Computed values

| compound | space group | case | theory | remark | result | experimental value |
|---|---|---|---|---|---|---|
| TaSnSe4 | - | two-dimensional crystal, +3% uniaxial strain along the shortest lattice vector | r2SCAN meta-GGA | - | work function φ 5.36 eV | - |
| GeSi2N4 | Cc, #9 | - | GGA-PBE | - | volume 10.5 Å³ per atom | - |
| monoclinic Nb6C5 | C2/m, #12 | under uniaxial strain of +2.4% in the [100] direction | revPBE | - | D(E) averaged from about 0.4 eV below to about 0.4 eV above EF 0.358 states/eV per atom | - |
| Sc2GaN3 | P-6m2, #187 | ordering with P3m1 symmetry, 33% of pairs unlike | GGA-PBE | - | relative energy vs. the P3m1 ordering with 17% heteroatomic pairs 12.61 meV/atom | - |
| SbNbTe4 | Cmmm | - | DFT-LDA | - | D(E) averaged from about 0.2 eV below to about 0.2 eV above EF 0.471 states/eV per atom | - |
| Ge3N2P2 | Pm | -2% biaxial strain in the (001) plane | SevenNet-0 (machine-learned potential) | - | total energy per atom referenced to zero strain 3.468 meV/atom; average in-plane stress (tensile positive) -1.662 GPa | - |
| WMo2N3 | P-3m1 | - | PET-MAD-S 1.6 (machine-learned potential) | - | elastic stiffness c44 238.5 GPa; Poisson's ratio (Voigt–Reuss–Hill average) 0.260; polycrystalline longitudinal sound velocity 6.852 km/s; polycrystalline transverse sound velocity 3.905 km/s; Debye temperature ΘD from the average sound velocity 600.0 K | - |
| HgCuTa2O6 | R32, #155 | - | GGA-PBEsol | - | D(EF) 0.158 states/eV per atom | - |
| Al3GaO6 | R3, #146 | - | PW91 | doubtful: it includes the strain energy of another functional's geometry | E_form -2.74 eV atom⁻¹ | - |
| Cs2Rb2Cl3Br | P4mm, #99 | (100) plane strained biaxially by -0.8% | GGA-PBE | - | total energy per atom referenced to zero strain 0.380 meV/atom; average in-plane stress (tensile positive) -0.216 GPa | - |
| SrCdF4 | P4/mmm | - | GGA-PBE | - | calculated smallest valence-to-conduction band gap at the same k-point 4.064 eV | - |
| rutile MnO2 | - | - | optB86b-vdW | not the ground state; doubtful: it includes the strain energy of another functional's geometry | E_form -1.86 eV atom⁻¹ | formation enthalpy = -520.03 kJ/mol (pyrolusite, 298 K) |
| BaFe2PbO6 | P4/mmm | - | RPBE | - | max. atomic spin moment ms 2.944 μ_B | - |
| K2AgGaCl6 | Fm-3m, #225 | - | PBE+D4 | - | calculated band gap 0.71 eV | - |
| HoFe2Sn2 | I4/mmm, #139 | - | PET-OMat-S (machine-learned potential) | - | lowest optical-branch frequency at the BZ center (negative for an imaginary mode) -30.98 cm^-1 | - |
| Li2AuTl | F-43m, #216 | - | GGA-PBEsol | - | volume 17.4 Å³ per atom | volume = 17.56 Å³/atom (diffraction) |
| BaSrHfTiO6 | F-43m | - | GGA-PBEsol | - | cell length a 8.079 Å; mass density 6.894 g/cm³; mean distance to the closest neighbouring atom 2.155 Å; shortest Sr–X distance (X in the first shell) 2.857 Å; longest Sr–neighbour distance in the first coordination sphere 2.857 Å | - |
| Cd3Mg2Se4Te | Cm | - | PET-OMat-S (machine-learned potential) | - | E_form -0.81 eV atom⁻¹ | - |
| 3R-MoSSe | - | under uniaxial strain of +3% in the [11-20] direction | SevenNet-l3i5+D3(BJ) (machine-learned potential) | without LO-TO splitting | top zone-centre optical mode 412 cm^-1 | MoSSe (Janus 2H-type monolayer, P3m1): highest zone-centre phonon = 444 cm⁻¹ (monolayer, 10 K, Raman) |
| PbGeO2 | P4mm, #99 | - | GGA-PBE | doubtful: it includes the strain energy of another functional's geometry | E_form -1.05 eV atom⁻¹ | - |
| Ti3SiO8 | C2/m | - | PET-OMAD-S (machine-learned potential) | - | volume 9.7 Å³ per atom | - |
| AgAl3 | C2/m, #12 | (001) plane strained biaxially by -0.8% | DFT-LDA | doubtful: the k-mesh, or the interpolation on it, may be too coarse | D(E) averaged from about 0.2 eV below to about 0.2 eV above EF 0.322 states/eV per atom | - |
| Ru4IrCu3Al6 | Amm2, #38 | - | GGA-PBEsol | - | D(E) averaged from about 0.4 eV below to about 0.4 eV above EF 0.499 states/eV per atom | - |
| Fe2Co3Ni2 | I4mm | +3.6% uniaxial strain along [110] | GGA-PBE | - | net spin moment 1.61 μB per atom | - |
| CoNi7Ge4Si4 | Pm | - | r2SCAN meta-GGA | - | shortest Si–X distance (X in the first shell) 2.242 Å; longest Si–neighbour distance in the first coordination sphere 2.730 Å | - |
| AsSbSeTe2 | R3m, #160 | - | optB88-vdW | - | volume 29.7 Å³ per atom | - |
| Cr2HfCN2 | I4/mmm | - | GGA-PBE | not the ground state | cell length a 3.124 Å; c 12.69 Å; mass density 8.650 g/cm³; mean distance to the closest neighbouring atom 2.052 Å; shortest N–X distance (X in the first shell) 1.991 Å; longest N–neighbour distance in the first coordination sphere 2.211 Å | - |
| NaAuSe | P4/nmm, #129 | - | GGA-PBEsol | - | mass density 7.908 g/cm³; mean distance to the closest neighbouring atom 2.856 Å; cell length a 4.154 Å; c 7.275 Å; average nearest-neighbor distance at the 12-coordinate Au site 2.969 Å | - |
| cubic LaAlO3 | - | (001) plane strained biaxially by +0.8% | CHGNet 0.3.0 (machine-learned potential) | - | total energy per atom referenced to zero strain 1.515 meV/atom; average in-plane stress (tensile positive) 2.656 GPa | - |
| Li3Hg | Fm-3m, #225 | (110) in-plane biaxial strain of +1.6%, no out-of-plane cell relaxation | revPBE+D3(BJ) | - | D(E) averaged from about 0.2 eV below to about 0.2 eV above EF 0.419 states/eV per atom; average vF 7.890 10⁵ m/s | - |
| Ca6SnSiN2 | Fm-3m, #225 | - | SCAN | - | E_form -0.85 eV atom⁻¹ | - |
| NaFeO2 | C2/m, #12 | (100) plane strained biaxially by +1.6% | SevenNet-l3i5 (machine-learned potential) | - | total energy per atom referenced to zero strain 3.469 meV/atom; average in-plane stress (tensile positive) 3.065 GPa | - |